Computed values

Task: estimate the DFT-LDA result for Cu6SbSn in P-6m2.
Answer: volume 13.7 Å³ per atom

Task: estimate the HSE06+D3 result for SiH2ClI in Pna2_1.
Answer: density 2.429 g/cm³, mean distance to the nearest neighbour 1.780 Å, lattice constant a 9.258 Å, lattice constant b 4.589 Å, lattice constant c 24.78 Å and mean distance from the Si site to its 2 nearest neighbours 1.472 Å

Q: What does rev-vdW-DF2 give for Bi2SSe2 in R3m?
A: The volume is 28.0 Å³ per atom.

Task: estimate the DFT (PBEsol) result for KAuCl4 in C2/c (using the RbAuCl4 cell parameters).
Answer: calculated band gap 1.99 eV

Q: What does DFT (PBEsol) give for Sc3BiTe5Se in P2_1/m?
A: The hole mass (harmonic mean over directions) is 0.572 m_e.

Task: estimate the HISS result for Ba2ScBiN6 in P4/mmm (+1.6% uniaxial strain parallel to [110]).
Answer: density of states within about 0.2 eV of the Fermi level 0.562 states/eV per atom, energy relative to the unstrained cell -1.634 meV/atom and uniaxial stress, positive in tension -1.378 GPa

Q: What does DFT (r2SCAN) give for HoFe3Zn2 in P6/mmm?
A: The density of states within about 0.2 eV of the Fermi level is 0.768 states/eV per atom, the spin polarisation near the Fermi level is -51.60 %, the shear modulus (Hill average) is 51.23 GPa, the Young's modulus (Hill average) is 132.0 GPa, the elastic constant C11 is 170.7 GPa and the elastic constant C12 is 86.86 GPa.

Q: What does DFT (PBEsol) give for Ba2CaTaO6 in C2/m (+1% isotropic strain within the (001) plane)?
A: The density of states within about 0.2 eV of the Fermi level is 0.974 states/eV per atom, the energy relative to the unstrained cell is 1.373 meV/atom and the mean in-plane stress, positive in tension is 1.592 GPa.

Q: What does DFT (PBEsol) give for In2PbFeCl6 in R-3 (-1.6% uniaxial strain parallel to [11-20])?
A: The volume is 26.9 Å³ per atom.

Task: estimate the WC result for CrRuFeGa in F-43m (using the CrRuFeAl cell parameters).
Answer: calculated band gap 0.00 eV

Task: estimate the DFT (PBEsol) result for PtCo5 in P-62m.
Answer: lowest optical phonon at the zone centre (negative if imaginary) 153.8 cm⁻¹

Task: estimate the SOGGA result for CoPd2Ni4 in R3m.
Answer: density of states within about 0.2 eV of the Fermi level 1.473 states/eV per atom, spin polarisation near the Fermi level -74.02 % and largest spin moment on one atom 1.809 μB

Task: estimate the DFT (r2SCAN) result for TiVN2 in R-3m (uniaxial strain ∥ [11-20]: +2.4%, transverse dimensions constant).
Answer: density of states within about 0.2 eV of the Fermi level 0.555 states/eV per atom, mean Fermi velocity 4.458 10⁵ m/s, energy relative to the unstrained cell 8.938 meV/atom and uniaxial stress, positive in tension 12.61 GPa

Task: estimate the DFT (PBEsol) result for Ca2FeMoO6 in I4/m (using the Sr2FeMoO6 cell parameters).
Answer: density of states within about 0.2 eV of the Fermi level 0.218 states/eV per atom, spin polarisation near the Fermi level -100 % and largest spin moment on one atom 3.697 μB
When unstrained Ca2FeMoO6 (P21/c) is measured, the ordered moment is 4 μB (for Fe, neutron diffraction).

Q: What does DFT (PBEsol) give for MgTaCo2 in Fm-3m?
A: The calculated band gap is 0.00 eV.

Task: estimate the r2SCAN+D3(BJ) result for Bi8Te3 in R-3m (-1% uniaxial strain parallel to [0001]).
Answer: energy relative to the unstrained cell 0.295 meV/atom and uniaxial stress, positive in tension -0.268 GPa

Task: estimate the EAM (force field) result for Fe2Co2Cu5Au3 in Cm.
Answer: lowest optical phonon at the zone centre (negative if imaginary) 46.61 cm⁻¹

Q: What does WC give for Sc2C in P-3m1 (-2.25% isotropic strain within the (0001) plane)?
A: The calculated band gap is 0.00 eV.

Q: What does WC give for FeSi in F-43m?
A: The magnetic moment is 0.48 μB per atom.
As measured, FeSi (phase not stated) has a saturation moment per atom of 0.1 μB (5 K, disordered alloy, per Fe atom, magnetisation measurements).

Task: estimate the DFT (r2SCAN) result for AuSb3O6 in P2/m (at a pressure of 15 GPa).
Answer: hole mass (harmonic mean over directions) 1.541 m_e

Q: What does PET-MAD-S 1.6 (machine-learned potential) give for SnPbSi4CGe5 in R3 (+0.8% biaxial strain in the (0001) plane)?
A: The energy relative to the unstrained cell is 1.292 meV/atom and the mean in-plane stress, positive in tension is 1.188 GPa.

Task: estimate the rev-vdW-DF2 result for Cs2Ru4As3P in Amm2.
Answer: calculated band gap 0.00 eV

Task: estimate the PET-OMat-S (machine-learned potential) result for Y2CoNi4Si3 in P-4m2.
Answer: shear modulus (Hill average) 51.59 GPa, Young's modulus (Hill average) 137.4 GPa, elastic constant C11 197.8 GPa, elastic constant C12 78.42 GPa, elastic constant C13 121.3 GPa and elastic constant C33 193.1 GPa

Task: estimate the DFT (r2SCAN) result for TiO2(B) in C2/m (+1% uniaxial strain along [100]).
Answer: electron effective mass 2.15 electron masses
Measurements on unstrained TiO2 (anatase, I41/amd) find an electron mass of 1 m_e (single crystal).